First-principles data

With TASK, we obtain for PbGeSi$_{4}$ [Imm2] a theoretical VBM–CBM gap of 0.45 eV.
With vdW-DF-cx, we obtain for GaBr$_{2}$ (gallium(II) bromide) [C2/m] a theoretical VBM–CBM gap of 2.13 eV.
With HSE06, we obtain for MgCuGa [P$\bar{6}$2m] (same cell size and shape as MgCuAl) a theoretical VBM–CBM gap of 0.00 eV.
With HSE06, we obtain for ordered SnS$_{0.2}$Se$_{0.6}$Te$_{0.2}$ [R3m] a theoretical VBM–CBM gap of 0.33 eV.
With r2SCAN+SOC, we obtain for Ti2PdSb3 [P-4m2] a theoretical VBM–CBM gap of 0.00 eV.
Calculations on CsRhSe$_{2}$ [R3m] with r2SCANh yield a theoretical VBM–CBM gap of 1.77 eV.
With MS2, we obtain for WC-type HfS [P-6m2] (+1.2% biaxial strain in the (11-20) plane) a theoretical VBM–CBM gap of 0.00 eV.
In experiments on Cd0.25Zn0.75S (alloy, P63mc), the band gap is 3.2 eV (film, optical absorption). With B3LYP, we obtain for ordered Cd$_{0.25}$Zn$_{0.75}$S [Amm2] (+1.6% isotropic strain within the (001) plane) a theoretical VBM–CBM gap of 3.09 eV.
With HSE06, we obtain for Ge$_{3}$C [R3m] (uniaxially strained by -1.5% along [11$\bar{2}$0]) a theoretical VBM–CBM gap of 0.00 eV.
Calculations on Cd2Hg2ZnS5 [R3m] (-0.75% biaxial strain in the (0001) plane) with PBEsol yield a theoretical VBM–CBM gap of 0.17 eV.
Calculations on KSc$_{2}$FeO$_{6}$ [R$\bar{3}$] (same cell size and shape as KLa$_{2}$FeO$_{6}$) with TPSSh yield a theoretical VBM–CBM gap of 1.27 eV.
Calculations on Sr$_{2}$LaBiO$_{6}$ [R$\bar{3}$] with r2SCAN+rVV10 yield a theoretical VBM–CBM gap of 2.88 eV.
With HSE06, we obtain for AgZnAlSe3 [P1] a theoretical VBM–CBM gap of 1.63 eV.
As measured, unstrained KF (Fm-3m) has a band gap of 10.9 eV. With DD-RSH-CAM, we obtain for carobbiite (potassium fluoride) (+0.8% isotropic strain within the (111) plane) a theoretical VBM–CBM gap of 12.44 eV.
Calculations on HfMnGe [P$\bar{6}$2m] with HSE06 yield a theoretical VBM–CBM gap of 0.00 eV.
With PBEsol, we obtain for HfNiBi [F$\bar{4}$3m] (+3% biaxial strain in (110), no Poisson relaxation) a theoretical VBM–CBM gap of 0.00 eV.
With vdW-DF-cx, we obtain for Al$_{4}$N$_{3}$P [P$\bar{4}$3m] (+0.75% isotropic strain within the (001) plane) a theoretical VBM–CBM gap of 0.00 eV.
With HISS, we obtain for In$_{2}$TiF$_{6}$ [C2/m] a theoretical VBM–CBM gap of 2.30 eV.
Calculations on K$_{3}$In$_{2}$I$_{5}$ [I4/mmm] with r2SCAN yield a theoretical VBM–CBM gap of 2.06 eV.
Calculations on CaLaAgCu [F$\bar{4}$3m] with HSE12 yield a theoretical VBM–CBM gap of 0.00 eV.
Calculations on rock-salt tantalum monocarbide with HSE12s yield a theoretical VBM–CBM gap of 0.00 eV.
With r2SCAN, we obtain for Ga$_{3}$BP$_{4}$ [R3m] (uniaxially strained by +1% along [0001]) a theoretical VBM–CBM gap of 1.04 eV.
Calculations on K2NiF4-type C2S [I4/mmm] with HSE06 yield a theoretical VBM–CBM gap of 6.15 eV.
With DD-RSH-CAM, we obtain for NaLaTi$_{2}$O$_{6}$ (sodium lanthanum titanate) [C2/m] a theoretical VBM–CBM gap of 7.15 eV.
With r2SCAN, we obtain for NiAsSe [Pmn2$_{1}$] a theoretical VBM–CBM gap of 0.00 eV.
With HSE06, we obtain for BaSrB$_{2}$Se$_{5}$ [P1] (same cell size and shape as BaSrB$_{2}$S$_{5}$) a theoretical VBM–CBM gap of 2.50 eV.
With r2SCAN+D3(BJ)-ATM, we obtain for ordered Hg$_{0.75}$Zn$_{0.25}$Se$_{0.5}$Te$_{0.5}$ [Amm2] a theoretical VBM–CBM gap of 0.00 eV.
Calculations on SnHfSiGeO$_{7}$ [P1] with sX-LDA yield a theoretical VBM–CBM gap of 3.79 eV.
Measurements on AgCuIn2Se4 (alloy, I-42d) find a band gap of 1.09 eV (film, 300 K, optical transmission). Calculations on AgCuIn$_{2}$Se$_{4}$ [I$\bar{4}$] ([001]–[100] shear strain: +1.5%) with HSE06 yield a theoretical VBM–CBM gap of 0.84 eV.
Calculations on ordered Ga$_{0.4}$Al$_{0.6}$P [R3m] (at p = 1 GPa) with r2SCAN+rVV10 yield a theoretical VBM–CBM gap of 1.72 eV.
Calculations on HfTi3Mo2Pt2 [I4mm] (+2.4% biaxial strain in the (110) plane, other dimensions held) with vdW-DF2 yield a theoretical VBM–CBM gap of 0.00 eV.
Calculations on Na2CuSbS4 [I-42m] with r2SCAN+SOC yield a theoretical VBM–CBM gap of 0.92 eV.